First-principles data

We ran GGA-PBEsol on V₂PdCu (P4/mmm, no. 123) (keeping the V₂NiCu lattice) and found that its basal-plane resistivity scaling figure of merit (ρ0λ) is 4.975 10⁻¹⁶ Ω m² and its ρλ figure of merit for c-axis transport is 10.06 10⁻¹⁶ Ω m².
We ran MACE-MPA-0 (machine-learned potential) on Sr₂N₂Cl (C2/c, no. 15) and found that its volume per atom is 20.8 Å^3/atom.
When CuGa₃P₂Se₂ (P4̄m2, no. 115) is calculated with r²SCAN+rVV10, the me* is 0.11 m_e.
We ran SevenNet-l3i5 (machine-learned potential) on Mg₂RuGa₃ (R3̄m, no. 166) ((0001) plane strained biaxially by -3%) and found that its energy difference ΔE with respect to the unstrained lattice is 11.84 meV atom⁻¹ and its direction-averaged in-plane stress σip (positive for tension) is -3.879 GPa.
When V2CrCo6Al3 (Immm) is calculated with PET-OMat-S (machine-learned potential), the G_Hill is 109.2 GPa, the VRH-averaged elastic modulus E is 275.3 GPa, the frequency of the highest optical mode at Γ in the computed cell is 380.8 cm⁻¹, the E_mix (ref. CrCo₂Al and VCo₂Al, both Fm3̄m) is -9.793 meV atom⁻¹, the Voigt-Reuss-Hill Poisson ratio ν_VRH is 0.261 and the longitudinal wave velocity of the polycrystalline aggregate is 6.991 km s⁻¹.
We ran MACE-MPA-0 (machine-learned potential) on Rb3AlGa2Bi3H3 (R3) and found that its G_Hill is 9.48 GPa, its VRH-averaged elastic modulus E is 24.78 GPa, its frequency of the highest optical mode at Γ in the computed cell is 1457 cm⁻¹, its E_mix (ref. RbGaBiH and RbAlBiH, both P3m1) is 1.668 meV atom⁻¹, its Voigt-Reuss-Hill Poisson ratio ν_VRH is 0.307 and its longitudinal wave velocity of the polycrystalline aggregate is 2.582 km s⁻¹.
When wolframite-type NiMoO₄ is calculated with GGA-PBEsol (remark: not the ground state; without LO-TO splitting), the highest optical phonon frequency at Γ is 786 cm⁻¹. As measured, it has a highest zone-centre phonon of 852 cm⁻¹ (polycrystal, 295 K, Raman spectroscopy).
When CdZn₃Se₃Te (Pmm2, no. 25) (ε_[010] = -1.2%, uniaxial) is calculated with LDA, the energy difference ΔE with respect to the unstrained lattice is 0.802 meV atom⁻¹ and the uniaxial stress σ (positive in tension) is -0.876 GPa.
When ZrTiGe₂ (P2/m, no. 10) is calculated with optB88-vdW, the calculated VBM–CBM gap is 0.00 eV.
When lithium niobite (LiNbO₂) is calculated with HSE, the calculated VBM–CBM gap is 2.45 eV.
When Ga₄PAs₃ (I4̄2m, no. 121) is calculated with AK13, the calculated Eg (direct) is 1.720 eV. Measurements on Ga4PAs3 (alloy, F-43m) find a band gap of 1.72 eV (film, photoluminescence).
When CsIrO₂ (R3̄m, no. 166) is calculated with MGGAC (remark: doubtful), the hole effective mass (harmonic mean over directions) is 2.752 m_e.
When Sc₆Ir₃NiPd₂ (Cmmm, no. 65) is calculated with HSE, the calculated VBM–CBM gap is 0.00 eV.
When VNi2Si3 (P-4m2) is calculated with HSE, the lowest ω_opt(Γ) (< 0 if imaginary) is 164.4 cm⁻¹.
We ran LDA (VWN) on TaPd3Si2 (P4/mmm) and found that its mean density of states in a window of roughly ±0.4 eV centred on EF is 0.630 states/eV per atom.
When ZrSn2S2Se4 (P3m1) (+2.4% uniaxial strain along [0001]) is calculated with HSE06+D3(BJ), the calculated Eg (direct) is 1.524 eV, the energy difference ΔE with respect to the unstrained lattice is 1.632 meV atom⁻¹ and the uniaxial stress σ (positive in tension) is 0.884 GPa.
When Hg₅S₄Se (Cm, no. 8) is calculated with GGA-PBEsol, the volume per atom is 26.0 Å^3/atom.
When Na₂AlInH₈ (Amm2, no. 38) is calculated with r²SCAN, the frequency of the highest optical mode at Γ in the computed cell is 1834 cm⁻¹ and the E_mix (ref. NaInH₄ and NaAlH₄, both Cmcm) is 2.245 meV atom⁻¹.
We ran r²SCAN on Cu₂ZnCl₄ (P4̄2m, no. 111) and found that its density is 3.696 g/cm3, its ⟨dNN⟩ is 2.294 Å, its lattice constant a is 5.352 Å, its lattice parameter c is 5.243 Å and its average distance between Cl and its 3 nearest neighbours is 2.307 Å.
When Cd₃HgS₃Se (R3m, no. 160) is calculated with LDA, the me* is 0.04 m_e.
We ran GGA-PBEsol on Na₂RaSiS₄ (I4̄2m, no. 121) (remark: without LO-TO splitting) and found that its highest optical phonon frequency at Γ is 497 cm⁻¹.
When Hf₃TaV₂ (P4mm, no. 99) is calculated with r²SCAN, the density is 12.20 g/cm3, the ⟨dNN⟩ is 2.813 Å, the average distance between Ta and its 14 nearest neighbours is 3.203 Å and the average distance between Hf and its 14 nearest neighbours is 3.164 Å.
We ran PET-MAD-S 1.6 (machine-learned potential) on Ba5RaAs3I3 (Cm) and found that its G_Hill is 12.67 GPa, its VRH-averaged elastic modulus E is 32.55 GPa, its frequency of the highest optical mode at Γ in the computed cell is 140.0 cm⁻¹, its E_mix (ref. Ra₂AsI and Ba₂AsI, both R3̄m) is -15.53 meV atom⁻¹, its Voigt-Reuss-Hill Poisson ratio ν_VRH is 0.284 and its longitudinal wave velocity of the polycrystalline aggregate is 2.926 km s⁻¹.
We ran r²SCAN+D3(BJ)-ATM on Ag₂GaBSSe₃ (P1, no. 1) and found that its static dielectric constant ε0 is 10.3.
When MgCuAl (Cmcm, no. 63) is calculated with r²SCAN, the electron-phonon coupling parameter is 0.304 and the electron mean free path at 300 K is 16.49 nm.
We ran r²SCAN on RbMgCl3 (Pm-3m) (+1% biaxial strain in the (110) plane, other dimensions held) and found that its static dielectric constant ε0 is 9.2.
When Pb5S4Se (C2/m) is calculated with r²SCAN (remark: without LO-TO splitting), the highest optical phonon frequency at Γ is 217 cm⁻¹.
We ran r²SCAN+rVV10 on Sc₂NiGa (P4/mmm, no. 123) and found that its calculated VBM–CBM gap is 0.00 eV.
We ran LDA on TaNiGa (F4̄3m, no. 216) ((001) plane strained biaxially by -2%) (remark: doubtful: the gap is so narrow that the bands may be crossed or inverted) and found that its calculated VBM–CBM gap is 0.06 eV.
When Sr₄La₂AlInO₂ (I4/mmm, no. 139) is calculated with GGA-PBEsol, the heat of formation is -1.30 eV per atom.
We ran GGA-PBEsol on Y2AgSn (P4/mmm) (remark: without LO-TO splitting) and found that its highest optical phonon frequency at Γ is 186 cm⁻¹.
When Ba₃SrO₈ (Immm, no. 71) is calculated with r²SCAN+D3(BJ) (remark: doubtful: it includes the strain energy of another functional's geometry), the heat of formation is -2.13 eV per atom.